First-principles data

| compound | space group | system | observed | theory | remark | result |
|---|---|---|---|---|---|---|
| neighborite (sodium magnesium fluoride) | - | - | - | MS2 | - | computed VBM–CBM gap 7.5 eV |
| Re2P | Pnma | - | - | r2SCAN+D4 | - | C33 537 GPa; C44 228 GPa; C66 192 GPa |
| AuTeI | P2₁/c, monoclinic | geometry optimized at the r²SCAN+rVV10 level | optical gap = 0.9 eV (approximate value, spectral reflectance) | evGW0 | - | computed direct gap E_g^dir 1.67 eV |
| daubréelite (iron chromium sulfide) | - | - | saturation moment per atom = 0.2686 μB (normal spinel, single crystal, 4.2 K, SQUID magnetometry) | PBE+U | - | net magnetic moment μ 1.4 Bohr magnetons per atom |
| Pd₂MnSn | Fm-3m, cubic | - | - | DFT (PBE) | - | formation energy per atom -0.4 eV per atom |
| Cd₂Re₂O₇ | Fd-3m, cubic | - | - | r2SCAN, corrected for spin-orbit coupling | - | formation energy per atom -1.5 eV per atom |
| orthorhombic calcium chloride | Pnnm, orthorhombic | - | formation enthalpy = -795.4 kJ/mol (298 K) | PET-OMATPES (a learned potential that was trained on r2SCAN), at its own relaxed structure and not DFT's | - | formation energy per atom -2.7 eV per atom |
| TlAgSe₂ | P-31m, trigonal | - | volume = 28.01 Å³/atom (diffraction) | DFT-LDA | it relaxed far from the starting structure | volume per atom 26 Å³ per atom |
| Ti2SnC MAX phase | P63/mmc | - | bulk modulus = 152 GPa (MAX phase) | PET-OMAD, Reuss's bound at 300 K, on a structure that the potential relaxed and DFT didn't | - | bulk elastic modulus 131 GPa |
| scheelite-type PWO | I4₁/a, tetragonal | - | bulk modulus = 64 GPa (scheelite, 298 K, isothermal, K' fixed at 4, high-pressure X-ray diffraction) | r2SCAN meta-GGA | - | bulk elastic modulus 75 GPa |
| BaLa₂In₂Se₇ | Pbam, orthorhombic | - | - | r2SCAN meta-GGA | - | formation energy per atom -1.7 eV per atom |
| double perovskite tricalcium tungstate | - | - | formation enthalpy = -2930 kJ/mol (298 K, thermochemical tables) | optB88-vdW | - | formation energy per atom -3.1 eV per atom |